Calculated properties

We ran r2SCAN+D3(BJ) on YLu₃Cu₄C₄ (space group Amm2, no. 38) and found that its computed energy gap is 0.00 eV. When cubic KTaO₃ (+1% biaxial strain in the (110) plane) is calculated with GLLB-SC, the computed energy gap is 4.37 eV. Experiment gives unstrained KTaO3 (Pm-3m) a band gap of 3.5 eV (powder, diffuse reflectance). We ran HSE06 on Sc₈ZrP₆ (space group R-3, no. 148) (at 1.5 GPa) and found that its computed energy gap is 0.00 eV. When Ir₃Al₃Si (space group R-3m, no. 166) is calculated with HSE06, the computed energy gap is 0.00 eV. We ran PBE0-1/3 on Cu₄CoSi₂S₇ (space group C2, no. 5) (remark: not the ground state) and found that its computed energy gap is 3.52 eV. We ran r2SCAN+rVV10 on a two-dimensional crystal of OsReO₆ (+3.2% biaxial strain in its plane) and found that its computed energy gap is 0.00 eV. We ran HSE06 on TaIr (space group Pnma, no. 62) (on the lattice of TaCo) and found that its computed energy gap is 0.00 eV. We ran PBEsol on CsRbPdSe₂ (space group Imm2, no. 44) and found that its computed energy gap is 0.81 eV. We ran LDA on Mg₂GeO₄ (space group I-42d, no. 122) (+3% biaxial strain in the (001) plane, other dimensions held) and found that its computed energy gap is 2.95 eV. In experiments on Mg2GeO4 (spinel, Fd-3m), the optical gap is 5.1 eV (film, spectroscopic ellipsometry). We ran HSE06 on InAlPAs (space group P3m1, no. 156) (-1.5% uniaxial strain along [1-100]) and found that its computed energy gap is 1.55 eV. When Al₄CN₂O (space group I-42m, no. 121) is calculated with B3LYP, the computed energy gap is 3.67 eV. When MgZn₂Cl₆ (space group C2/m, no. 12) (-2.25% biaxial strain in the (001) plane) is calculated with PBE0, the computed energy gap is 6.69 eV.